Calculated properties

As measured, unstrained OZn (zincite, P63mc) has a refractive index of 2.013 (at 589 nm). According to HSE06, zincblende OZn (applied [110]–[001] shear of +3.38%) has an onset of strong absorption (10 per μm) of 2.562 eV, a reflectance at 589 nm of 15.05 %, a refractive index at 589 nm of 2.268, an extinction coefficient at 589 nm of 0.001, a refractive index at 193 nm of 1.922 and an extinction coefficient at 193 nm of 0.415.
At the DD-r²SCANH level, LuAlB2O6 (R-3) shows an onset of strong absorption (10 per μm) of 9.851 eV, a reflectance at 589 nm of 6.291 %, a refractive index at 589 nm of 1.670, an extinction coefficient at 589 nm of 0.000, a refractive index at 193 nm of 1.779 and an extinction coefficient at 193 nm of 0.000.
According to PBEsol, tetragonal AsO4V (I4_1/a) has an onset of strong absorption (10 per μm) of 1.446 eV, a reflectance at 589 nm of 30.54 %, a refractive index at 589 nm of 3.300, an extinction coefficient at 589 nm of 0.717, a refractive index at 193 nm of 2.013 and an extinction coefficient at 193 nm of 2.227.
According to r²SCAN, tetragonal GeHf2O8Si (I-4m2) has an onset of strong absorption (10 per μm) of 6.289 eV, a reflectance at 589 nm of 10.60 %, a refractive index at 589 nm of 1.965, an extinction coefficient at 589 nm of 0.000, a refractive index at 193 nm of 2.853 and an extinction coefficient at 193 nm of 0.326.
At the r²SCAN level, orthorhombic Cd2S2SeTeZn2 (Fmm2) shows an onset of strong absorption (10 per μm) of 2.971 eV, a reflectance at 589 nm of 22.04 %, a refractive index at 589 nm of 2.757, an extinction coefficient at 589 nm of 0.175, a refractive index at 193 nm of 1.897 and an extinction coefficient at 193 nm of 1.960.
At the ωB97X level, Zn5CdGeO8 (Immm) shows an onset of strong absorption (10 per μm) of 9.004 eV, a reflectance at 589 nm of 6.870 %, a refractive index at 589 nm of 1.710, an extinction coefficient at 589 nm of 0.000, a refractive index at 193 nm of 1.834 and an extinction coefficient at 193 nm of 0.000.
At the HSE06+D3(BJ) level, monoclinic AuCl3 (P2_1/c) (applied [001]–[010] shear of +3%) shows an onset of strong absorption (10 per μm) of 2.812 eV, a reflectance at 589 nm of 16.81 %, a refractive index at 589 nm of 2.390, an extinction coefficient at 589 nm of 0.000, a refractive index at 193 nm of 0.923 and an extinction coefficient at 193 nm of 0.226.
According to B3LYP, KAlSe2 (I4/mcm) (+2.4% biaxial strain in the (001) plane, other dimensions held) has an onset of strong absorption (10 per μm) of 5.063 eV, a reflectance at 589 nm of 13.29 %, a refractive index at 589 nm of 2.147, an extinction coefficient at 589 nm of 0.000, a refractive index at 193 nm of 3.022 and an extinction coefficient at 193 nm of 1.663.
Experiment gives Ga2O3 (R-3c) a refractive index of 2.01 (film, 269 nm, at 633 nm, spectroscopic ellipsometry). According to PBEsol, alpha-Ga2O3 (R-3c) (applied [11-20]–[1-100] shear of +2.25%) has an onset of strong absorption (10 per μm) of 4.157 eV, a reflectance at 589 nm of 13.50 %, a refractive index at 589 nm of 2.162, an extinction coefficient at 589 nm of 0.000, a refractive index at 193 nm of 2.649 and an extinction coefficient at 193 nm of 0.477.
At the r²SCAN level, orthorhombic Cd2S3SeZn2 (Pmm2) shows an onset of strong absorption (10 per μm) of 3.343 eV, a reflectance at 589 nm of 20.83 %, a refractive index at 589 nm of 2.656, an extinction coefficient at 589 nm of 0.230, a refractive index at 193 nm of 2.229 and an extinction coefficient at 193 nm of 2.087.
According to PBEsol, Mg4ZnHgAs4 (P3m1) (-4.5% uniaxial strain along [0001], other dimensions held) has an onset of strong absorption (10 per μm) of 1.385 eV, a reflectance at 589 nm of 44.26 %, a refractive index at 589 nm of 4.587, an extinction coefficient at 589 nm of 1.305, a refractive index at 193 nm of 0.915 and an extinction coefficient at 193 nm of 2.490.
In experiments on unstrained LaAlO3 (R-3c), the refractive index is 2 (at 1240 nm, spectroscopic ellipsometry). According to HSE12s, rhombohedral LaAlO3 (R-3c) (+3% shear strain between [0001] and [11-20]) has an onset of strong absorption (10 per μm) of 6.460 eV, a reflectance at 589 nm of 11.38 %, a refractive index at 589 nm of 2.018, an extinction coefficient at 589 nm of 0.000, a refractive index at 193 nm of 2.689 and an extinction coefficient at 193 nm of 0.115.
According to r²SCAN, rhombohedral Al2BaO6Zr (R-3) has an onset of strong absorption (10 per μm) of 5.474 eV, a reflectance at 589 nm of 8.673 %, a refractive index at 589 nm of 1.835, an extinction coefficient at 589 nm of 0.000, a refractive index at 193 nm of 1.947 and an extinction coefficient at 193 nm of 0.598.
According to rev-vdW-DF2, triclinic F2O3Te2 (P-1) (+3.6% axial strain in the [100] direction) has an onset of strong absorption (10 per μm) of 3.525 eV, a reflectance at 589 nm of 16.55 %, a refractive index at 589 nm of 2.372, an extinction coefficient at 589 nm of 0.000, a refractive index at 193 nm of 2.091 and an extinction coefficient at 193 nm of 1.413.
At the HSE06+D3 level, orthorhombic CS2 (Cmce) (1 GPa) shows an onset of strong absorption (10 per μm) of 4.075 eV, a reflectance at 589 nm of 13.95 %, a refractive index at 589 nm of 2.192, an extinction coefficient at 589 nm of 0.000, a refractive index at 193 nm of 0.247 and an extinction coefficient at 193 nm of 0.800.
According to M06-2X, tetragonal As2GePb (I-42d) has an onset of strong absorption (10 per μm) of 3.151 eV, a reflectance at 589 nm of 36.93 %, a refractive index at 589 nm of 4.098, an extinction coefficient at 589 nm of 0.000, a refractive index at 193 nm of 2.183 and an extinction coefficient at 193 nm of 3.115.
Experimentally, Kr (solid, Fm-3m) has a refractive index of 1.346 (at 546.1 nm, solid at the triple point). According to rev-vdW-DF2, hexagonal Kr (P6_3/mmc) has an onset of strong absorption (10 per μm) of 7.681 eV, a reflectance at 589 nm of 3.909 %, a refractive index at 589 nm of 1.493, an extinction coefficient at 589 nm of 0.000, a refractive index at 193 nm of 1.667 and an extinction coefficient at 193 nm of 0.000.
According to r²SCAN0, orthorhombic AlRbS2 (Ama2) has an onset of strong absorption (10 per μm) of 6.246 eV, a reflectance at 589 nm of 7.852 %, a refractive index at 589 nm of 1.779, an extinction coefficient at 589 nm of 0.000, a refractive index at 193 nm of 2.394 and an extinction coefficient at 193 nm of 0.235.
In experiments on CdGeP2 (I-42d), the refractive index is 3.15 (chalcopyrite, at 10600 nm). At the LDA level, chalcopyrite CdGeP2 shows an onset of strong absorption (10 per μm) of 1.708 eV, a reflectance at 589 nm of 43.66 %, a refractive index at 589 nm of 4.289, an extinction coefficient at 589 nm of 1.573, a refractive index at 193 nm of 1.341 and an extinction coefficient at 193 nm of 2.483.
According to HSE06, rhombohedral Cl6CuLiPb2 (R3) has an onset of strong absorption (10 per μm) of 4.100 eV, a reflectance at 589 nm of 12.14 %, a refractive index at 589 nm of 2.070, an extinction coefficient at 589 nm of 0.000, a refractive index at 193 nm of 2.460 and an extinction coefficient at 193 nm of 0.910.
At the rSCAN level, orthorhombic F5HHfK2 (Amm2) shows an onset of strong absorption (10 per μm) of 5.787 eV, a reflectance at 589 nm of 5.448 %, a refractive index at 589 nm of 1.609, an extinction coefficient at 589 nm of 0.000, a refractive index at 193 nm of 1.539 and an extinction coefficient at 193 nm of 0.806.
According to HSE06, monoclinic ordered Sn0.5Ge0.5O (Pc) (under biaxial strain of +1% in the (010) plane, other dimensions fixed) has an onset of strong absorption (10 per μm) of 3.681 eV, a reflectance at 589 nm of 18.30 %, a refractive index at 589 nm of 2.495, an extinction coefficient at 589 nm of 0.000, a refractive index at 193 nm of 1.755 and an extinction coefficient at 193 nm of 1.277.
At the mBJ level, CsAgCdTe2 (I-4m2) shows an onset of strong absorption (10 per μm) of 3.010 eV, a reflectance at 589 nm of 21.82 %, a refractive index at 589 nm of 2.748, an extinction coefficient at 589 nm of 0.105, a refractive index at 193 nm of 1.262 and an extinction coefficient at 193 nm of 2.021.
According to HSE06, trigonal ordered Al0.875In0.125N (P-3m1) has an onset of strong absorption (10 per μm) of 6.385 eV, a reflectance at 589 nm of 14.61 %, a refractive index at 589 nm of 2.237, an extinction coefficient at 589 nm of 0.000, a refractive index at 193 nm of 2.879 and an extinction coefficient at 193 nm of 0.161.
According to mBJ, orthorhombic Mg4SSe2Te (Aem2) has an onset of strong absorption (10 per μm) of 4.805 eV, a reflectance at 589 nm of 12.88 %, a refractive index at 589 nm of 2.119, an extinction coefficient at 589 nm of 0.000, a refractive index at 193 nm of 2.487 and an extinction coefficient at 193 nm of 1.763.
According to HLE17, Y2ScAlN4 (I-4m2) has an onset of strong absorption (10 per μm) of 1.994 eV, a reflectance at 589 nm of 27.96 %, a refractive index at 589 nm of 3.146, an extinction coefficient at 589 nm of 0.527, a refractive index at 193 nm of 2.138 and an extinction coefficient at 193 nm of 1.461.
According to r²SCAN, rhombohedral HfLiNaO6Te (R3) has an onset of strong absorption (10 per μm) of 4.641 eV, a reflectance at 589 nm of 9.510 %, a refractive index at 589 nm of 1.892, an extinction coefficient at 589 nm of 0.000, a refractive index at 193 nm of 1.991 and an extinction coefficient at 193 nm of 0.192.
At the DD-r²SCANH level, rhombohedral CSe2 (R-3c) (1 GPa) shows an onset of strong absorption (10 per μm) of 4.052 eV, a reflectance at 589 nm of 16.77 %, a refractive index at 589 nm of 2.387, an extinction coefficient at 589 nm of 0.000, a refractive index at 193 nm of 0.499 and an extinction coefficient at 193 nm of 1.383.
According to HSEsol, hexagonal HLaSe (P-6m2) (at the lattice parameters of LuSeH) has an onset of strong absorption (10 per μm) of 3.848 eV, a reflectance at 589 nm of 24.58 %, a refractive index at 589 nm of 2.966, an extinction coefficient at 589 nm of 0.000, a refractive index at 193 nm of 2.304 and an extinction coefficient at 193 nm of 2.385.
According to PBEsol, trigonal Mg2PbSe2SnTe2 (P3m1) (-2% isotropic strain within the (0001) plane) has an onset of strong absorption (10 per μm) of 1.991 eV, a reflectance at 589 nm of 39.43 %, a refractive index at 589 nm of 4.265, an extinction coefficient at 589 nm of 0.667, a refractive index at 193 nm of 1.358 and an extinction coefficient at 193 nm of 1.971.
At the rev-vdW-DF2 level, trigonal AlGa3SSe3 (P3m1) (4.5 GPa) shows an onset of strong absorption (10 per μm) of 2.709 eV, a reflectance at 589 nm of 29.96 %, a refractive index at 589 nm of 3.418, an extinction coefficient at 589 nm of 0.055, a refractive index at 193 nm of 2.005 and an extinction coefficient at 193 nm of 2.505.
According to r²SCAN, trigonal As2Ba3S8 (P-3m1) (+0.75% isotropic strain within the (0001) plane) has an onset of strong absorption (10 per μm) of 3.396 eV, a reflectance at 589 nm of 18.88 %, a refractive index at 589 nm of 2.536, an extinction coefficient at 589 nm of 0.035, a refractive index at 193 nm of 2.340 and an extinction coefficient at 193 nm of 1.690.